Simulation summary

* ordered Hf0.5Zr0.5Cu (space group P4mm): rev-vdW-DF2 cell volume per atom 17.2 Å³ per atom
* chalcopyrite AgGaS2: PET-OMAD-S (machine-learned potential) cell volume per atom 21.0 Å³ per atom; vs experimental value: volume 21.15 Å³/atom (diffraction)